B3LYP run on V6O13 (C2/m) finished: unit cell dimension a = 12.004 Å, unit cell dimension b = 3.654 Å, unit cell dimension c = 10.320 Å, unit-cell angle β = 101.01 deg; vs measured: a = 11.922, b = 3.68, c = 10.138 Å (on the paper's own axes)
MS2 run on Na2SiO3 (Cmc21, no. 36) finished: unit cell dimension a = 10.500 Å, unit cell dimension b = 6.075 Å, unit cell dimension c = 4.786 Å; vs measured: a = 10.43, b = 6.02, c = 4.81 Å (diffraction, on the paper's own axes)
PBEsol run on thenardite-type Ag2SO4 finished: unit cell dimension a = 5.468 Å, unit cell dimension b = 11.368 Å, unit cell dimension c = 12.218 Å; vs measured: a = 5.82 Å (oF56, on the paper's own axes)
LAK run on alpha-Zr (P63/mmc) finished: unit cell dimension a = 3.315 Å, unit cell dimension c = 5.239 Å; vs measured: a = 3.232, c = 5.147 Å (alpha, close-packed hexagonal)
revPBE+D3 run on URu2Si2 (I4/mmm, no. 139) finished: unit cell dimension a = 4.088 Å, unit cell dimension c = 9.425 Å; vs measured: a = 4.121 Å (ThCr2Si2 type)
r²SCAN+D3 run on trigonal Li2ZrF6 finished: unit cell dimension a = 4.924 Å, unit cell dimension c = 4.626 Å; vs measured: a = 4.973, c = 4.658 Å (diffraction)
r²SCAN0 run on CaTi2O4-type MgCr2O4 finished: unit cell dimension a = 2.836 Å, unit cell dimension b = 9.444 Å, unit cell dimension c = 9.618 Å; vs measured: a = 2.851, b = 9.489, c = 9.679 Å (powder, X-ray diffraction, on the paper's own axes)
rev-vdW-DF2 run on LiZnN (F-43m, no. 216) finished: unit cell dimension a = 4.892 Å; vs measured: a = 4.9 Å
PBEsol run on Li2Pt3B (P4332, no. 212) finished: unit cell dimension a = 6.755 Å; vs measured: a = 6.755 Å (filled β-Mn type)
revPBE run on Bi3O4Cl (C2/c, no. 15) finished: unit cell dimension a = 20.207 Å, unit cell dimension b = 5.882 Å, unit cell dimension c = 5.935 Å, unit-cell angle β = 107.11 deg
PBE0 run on K2ReH9 (P-62m, no. 189) finished: unit cell dimension a = 9.549 Å, unit cell dimension c = 5.576 Å; vs measured: a = 9.585, c = 5.532 Å (powder, synchrotron X-ray diffraction)
r²SCAN+D4 run on chalcopyrite CdGeP2 (I-42d) finished: unit cell dimension a = 5.739 Å, unit cell dimension c = 10.790 Å; vs measured: a = 5.741, c = 10.775 Å (chalcopyrite, 298 K)
r²SCAN0 run on U3Si (I4/mcm, no. 140) finished: unit cell dimension a = 6.473 Å, unit cell dimension c = 8.779 Å; vs measured: a = 6.02, c = 8.68 Å (tetragonal face-centered)
RPBE run on Na2B8O13 (P21/c) (remark: it relaxed far from the starting structure) finished: unit cell dimension a = 8.837 Å, unit cell dimension b = 18.352 Å, unit cell dimension c = 6.771 Å, unit-cell angle β = 93.03 deg
r²SCAN+D4 run on Ba2GaSe4 (P21/c) finished: unit cell dimension a = 13.254 Å, unit cell dimension b = 6.454 Å, unit cell dimension c = 20.716 Å, unit-cell angle β = 104.36 deg; vs measured: a = 13.239, b = 6.431, c = 20.643 Å (single crystal, single-crystal X-ray diffraction, on the paper's own axes)
OFR2 run on ThSi2 (P6/mmm, no. 191) finished: unit cell dimension a = 4.108 Å, unit cell dimension c = 4.129 Å; vs measured: a = 4.136, c = 4.126 Å (hexagonal)
revPBE+D3 run on AsI3 (R-3, no. 148) (remark: it relaxed far from the starting structure) finished: unit cell dimension a = 7.021 Å, unit cell dimension c = 19.800 Å; vs measured: a = 7.215, c = 21.468 Å
revTPSS run on sodalite-type Ca4Al6WO16 (I-43m, no. 217) finished: unit cell dimension a = 9.414 Å; vs measured: a = 9.29 Å (diffraction)
PBE0 run on pyrochlore La2Zr2O7 finished: unit cell dimension a = 10.784 Å; vs measured: a = 10.805 Å (pyrochlore)
rev-vdW-DF2 run on NaCl-type LaTe finished: unit cell dimension a = 6.445 Å; vs measured: a = 6.41 Å (rock-salt)
r²SCANh run on RbTi2(PO4)3 (R-3c) finished: unit cell dimension a = 8.310 Å, unit cell dimension c = 23.588 Å; vs measured: a = 8.29, c = 23.53 Å (295 K, diffraction)
vdW-DF2 run on B2 YIr (Pm-3m, no. 221) finished: unit cell dimension a = 3.517 Å; vs measured: a = 3.4 Å (diffraction)
AM05 run on Er2CdS4 spinel finished: unit cell dimension a = 11.079 Å; vs measured: a = 11.198 Å (spinel)
HSE06 run on orthorhombic LaScO3 (Pnma, no. 62) finished: unit cell dimension a = 5.791 Å, unit cell dimension b = 8.086 Å, unit cell dimension c = 5.660 Å; vs measured: a = 5.794, b = 8.095, c = 5.678 Å (295 K, on the paper's own axes)
rev-vdW-DF2 run on Na2Ga2GeS6 (Fdd2, no. 43) finished: unit cell dimension a = 12.646 Å, unit cell dimension b = 22.614 Å, unit cell dimension c = 7.264 Å; vs measured: a = 12.405, b = 22.73, c = 7.274 Å (293 K, diffraction, on the paper's own axes)
rVV10 run on MgS (F-43m, no. 216) finished: unit cell dimension a = 5.686 Å; vs measured: a = 5.62 Å (zincblende)
HSE06 run on α-CoI2 (P-3m1) finished: unit cell dimension a = 4.063 Å, unit cell dimension c = 7.411 Å; vs measured: a = 3.968, c = 6.663 Å (CdI2 type)
revPBE run on NaGe3P3 (Pmc21) finished: unit cell dimension a = 3.686 Å, unit cell dimension b = 8.644 Å, unit cell dimension c = 10.719 Å; vs measured: a = 3.628, b = 8.407, c = 10.332 Å (93 K, diffraction, on the paper's own axes)
r2SCAN run on CrB (Cmcm, no. 63) finished: unit cell dimension a = 2.904 Å; vs measured: a = 2.969, b = 7.858, c = 2.932 Å (diffraction, on the paper's own axes)
r²SCAN+D3 run on YAg2 (I4/mmm, no. 139) finished: unit cell dimension a = 3.684 Å, unit cell dimension c = 9.179 Å; vs measured: a = 3.701, c = 9.201 Å (MoSi2 type)
LAK run on Cu2MnAl Heusler alloy finished: unit cell dimension a = 6.002 Å; vs measured: a = 5.968 Å
optB88-vdW run on IrSn2 (Fm-3m) finished: unit cell dimension a = 6.442 Å; vs measured: a = 6.34 Å (fluorite, 298 K)